Calculated properties

r²SCAN gives triclinic Li2CaMgAl2N4 (space group P-1, no. 2) a formation energy of -1.15 eV per atom.

the study of a defect (r2SCAN+rVV10, against HSE06's band edges, with one trapped carrier's self-interaction removed) predicts that a Sb-on-Te substitution in orthorhombic ZnBe2Te3 (space group Cmc2_1, no. 36) has a formation energy of the defect with the Fermi level at mid-gap, under growth conditions that favour it of 0.08 eV.

r²SCAN gives Mn8Sn5 (space group Pnma) a compression modulus of 64 GPa.

r²SCAN gives tetragonal LaCoGe (space group P4/nmm, no. 129) a volume per atom of 21.1 Å³/atom. Experimentally, LaCoGe (P4/nmm) has a volume of 20.60 Å³/atom (diffraction).

r²SCAN predicts that Mg6Sn7O20 (space group P-1) has a calculated density of 5.71 g/cc, an energy above the convex hull of competing phases of 35 meV/atom and an atomization energy per atom of 4.97 eV per atom.

r2SCAN+rVV10 gives a neutral Ag vacancy in orthorhombic Cs6Ag3MnTa2Te12 (space group Fddd, no. 70) (Ag-rich limit) an energy of formation of 1.18 eV.

r²SCAN gives BaAlTaO5 (space group Cmce) a compression modulus of 105 GPa.

r2SCAN+rVV10 predicts that orthorhombic lithium orthotitanate (Li4TiO4) (space group Cmcm, no. 63) has a calculated density of 2.64 g/cc, an energy above the convex hull of competing phases of 4 meV/atom and an atomization energy per atom of 5.14 eV per atom.

learned potential, on a structure that it relaxed and DFT didn't gives the (010) monoclinic Nb3V2Te4 surface (space group Cm, no. 8) (slab: large) a H adsorption energy from a machine-learned potential (geometry optimized with that potential, not DFT) of -1.10 eV.

r2SCAN+rVV10 predicts that the (130) orthorhombic Al2SbAs surface (space group Pmn2_1, no. 31) has a surface formation energy of 0.73 J/m^2.

HSE06+D3 predicts that rhombohedral Sr4Bi2S7 (space group R-3m, no. 166) has a net spin moment of 0.00 Bohr magnetons per atom.

HSE predicts that monoclinic BaLaZnTaO6 (space group P2_1, no. 4) has a formation energy of -2.91 eV per atom.

r2SCAN+rVV10 gives orthorhombic thallium(I) trithiocarbonate (Tl2CS3) (space group Cmcm, no. 63) a net spin moment of 0.00 Bohr magnetons per atom.

r²SCAN gives cubic Ba2CeRuO6 (space group Fm-3m, no. 225) a modulus of rigidity (G) of 65 GPa and a modulus of elasticity in tension of 169 GPa.

an optimally tuned hybrid with spin-orbit coupling gives cubic Cs3BiO3 (space group P2_13, no. 198) a computed E_g of 5.03 eV.

HSE predicts that tetragonal Mg3ZnO4 (space group I4/mmm, no. 139) has a computed minimum direct band gap of 5.50 eV.

r2SCAN+rVV10 predicts that monoclinic La3RhC4 (space group C2/m, no. 12) has a calculated density of 6.69 g/cc, an energy above the convex hull of competing phases of 22 meV/atom, an atomization energy per atom of 6.59 eV per atom and a Fermi-level density of states of 0.22 per eV per atom.

r2SCAN+rVV10 predicts that a neutral Zn vacancy in orthorhombic Mg2Zn16P6Se9 (space group F222, no. 22) (Zn-rich limit) has an energy of formation of 0.69 eV.

r2SCANh predicts that PbCu12Zn6Ge5S24 (space group C2) has a computed E_g of 1.01 eV.

r²SCAN gives the (110) orthorhombic La3AlO6 surface (space group Cmc2_1, no. 36) a surface formation energy of 0.89 J/m^2.

r²SCAN gives the (1-10) triclinic La7Sc8ThO24 surface (space group P-1, no. 2) a surface formation energy of 1.16 J/m^2.

PBEsol, at the excited state's structure gives Gd3Al4SiO11N (space group F222) (site: Gd4) an E_CBM − E(Ce³⁺ 5d) of 0.57 eV.

r²SCAN predicts that the (012) orthorhombic Cu2NiGe surface (space group Pmmn, no. 59) (NSP calculation) has an E_vac − E_F of 4.80 eV.

r2SCAN+U gives a H interstitial defect in rhombohedral Mg12FeO13 (space group R-3, no. 148) a H binding energy (one added atom) of -3.01 eV, a change in cell volume induced by one extra hydrogen atom of 5.3 Å3 and a change in total magnetic moment of the cell on adding one H atom of -1 μ_B.